Calculated properties

HfZr2S5Te (P1) (biaxial ε_∥ = -2%, (001) plane) was studied in CHGNet 0.3.0+D3(BJ) (machine-learned potential), where its volume equals 23.0 Å³/atom.
Within r²SCAN, BiTe (P63/mmc) is found to have a volume of 33.1 Å³/atom. Experimentally, BiTe (P-3m1) has a volume of 33.89 Å³/atom (diffraction).
Within r²SCAN, Al4P3As (R3m) (on the lattice of Ga4P3As) is found to have a hole mass (harmonic mean over directions) of 0.365 m_e.
Ti12Cu3Ni (I4/mmm) was studied in r²SCAN, where its energy of formation equals -0.09 eV/atom.
Within PBEsol, CuHg2GaTe4 (I-42m) is found to have an energy of formation of -0.18 eV/atom.
PbCdZn2Se4 (P3m1) was studied in HSE06, where its theoretical band gap equals 1.69 eV.
Within PBEsol, CoPdZrSi2 (F222) (F222 order) is found to have a density of states within about 0.4 eV of the Fermi level of 0.619 states/eV per atom and an energy relative to the I-4m2 order of -22.91 meV/atom.
BaMgYTaO6 (F-43m) (fixed BaMgLaTaO6 cell) was studied in HSE06, where its mean distance to the nearest neighbour equals 2.154 Å and its mean distance from the Y site to its 12 nearest neighbours equals 2.841 Å.
Within r²SCAN+D3(BJ), rutile MgF2 (P42/mnm) (-1% biaxial strain in the (001) plane) is found to have an energy relative to the unstrained cell of 1.811 meV/atom and a mean in-plane stress, positive in tension of -2.179 GPa.
Within vdW-DF3-opt2, Ga4BPAs4 (Imm2) (biaxial ε_∥ = -1%, (100) plane) is found to have an energy relative to the unstrained cell of 2.548 meV/atom and a mean in-plane stress, positive in tension of -1.702 GPa.
Ti2ScN (R3m) was studied in r²SCAN, where its volume equals 15.2 Å³/atom.
Within DD-r²SCANH, C8H16N2O8S2 (P-1) is found to have a theoretical band gap of 6.85 eV.
Within PBEsol, CaZnCdTeO6 (R3) is found to have a median energy of the optical transitions of 8.277 eV.
MoWIr4Al2 (P4/mmm) was studied in r²SCAN, where its density equals 16.17 g/cm³, its mean distance to the nearest neighbour equals 2.626 Å, its lattice constant a equals 4.017 Å, its lattice constant c equals 7.018 Å and its mean distance from the Al site to its 12 nearest neighbours equals 2.669 Å.
LaLuGeN2O2 (P3m1) was studied in HSE06, where its volume equals 16.6 Å³/atom.
Within TPSS, WCu3 (Pmmn) (fixed WNi3 cell) is found to have a density of states within about 0.4 eV of the Fermi level of 0.738 states/eV per atom.
Within r²SCAN, SrPd2AsP3 (Imm2) (biaxial ε_∥ = +1.6%, (010) plane) is found to have a density of states within about 0.2 eV of the Fermi level of 0.205 states/eV per atom, an energy relative to the unstrained cell of 5.526 meV/atom and a mean in-plane stress, positive in tension of 2.531 GPa.
Cs2UO4 (Cmmm) was studied in SevenNet-l3i5 (machine-learned potential), where its shear modulus (Hill average) equals 14.80 GPa, its Young's modulus (Hill average) equals 37.70 GPa, its Poisson's ratio (Hill average) equals 0.273, its longitudinal speed of sound in a polycrystal equals 3.133 km/s, its transverse speed of sound in a polycrystal equals 1.750 km/s and its elastic Debye temperature equals 191.3 K.
Sc2Se3 (Fddd) (+3% strain along the [001] axis, no transverse cell relaxation) was studied in BEEF-vdW (remark: doubtful), where its mean electron mass equals 0.51 m_e.
Within rSCAN, Ga4PAs3 (Amm2) is found to have a hole mass (harmonic mean over directions) of 0.143 m_e.
Within LDA (VWN), Hf2FeN (P6_3/mmc) (fixed Hf2GaN cell) is found to have a density of states within about 0.2 eV of the Fermi level of 0.648 states/eV per atom, a spin polarisation near the Fermi level of -12.09 % and a largest spin moment on one atom of 1.468 μB.
SrZrIrAl (F-43m) was studied in MACE-MPA-0 (machine-learned potential), where its shear modulus (Hill average) equals 21.07 GPa, its Young's modulus (Hill average) equals 59.89 GPa, its elastic constant C11 equals 175.8 GPa, its elastic constant C12 equals 101.7 GPa, its elastic constant C44 equals 14.18 GPa and its Poisson's ratio (Hill average) equals 0.421.
Zr2CrMnCo2 (Cmcm) (biaxial ε_∥ = -3%, (100) plane) was studied in PBEsol, where its lattice constant a equals 5.119 Å, its lattice constant b equals 8.229 Å, its lattice constant c equals 7.551 Å, its density equals 8.505 g/cm³, its mean distance to the nearest neighbour equals 2.482 Å and its shortest distance from Cr to its first shell of neighbours equals 2.315 Å.
LaSb2 (Cmmm) was studied in PBEsol, where its volume equals 28.4 Å³/atom.
TiVPtS6 (Cm) was studied in LDA, where its largest spin moment on one atom equals 0.863 μB.
Within TPSS, MgLaNi2Ga2 (P-3m1) (biaxial ε_∥ = +1.6%, (0001) plane) is found to have a density of states within about 0.2 eV of the Fermi level of 0.630 states/eV per atom.
Within HSE06+D3(BJ), C6H6N2OS2 (P2_1) (under 1 GPa) is found to have a theoretical smallest direct gap of 2.687 eV.
Within rev-vdW-DF2, Sr3MoO6 (C2/m) (-2.25% uniaxial strain along [010]) is found to have a theoretical smallest direct gap of 2.532 eV.
SrBa3Au4 (P3m1) was studied in HSE06, where its theoretical band gap equals 0.00 eV.
Within r²SCAN, B20 RuSi (+2.4% strain along the [110] axis, no transverse cell relaxation) is found to have a theoretical band gap of 0.24 eV. Experimentally, unstrained RuSi (P213) has a band gap of 0.26 eV (electrical transport).
LiMgLa2Ru2Si4 (C222) (biaxial ε_∥ = +1.5%, (001) plane) was studied in SevenNet-l3i5 (machine-learned potential), where its volume equals 18.5 Å³/atom.
Within PBEsol, SrCaF4 (Cmcm) is found to have a theoretical band gap of 5.56 eV.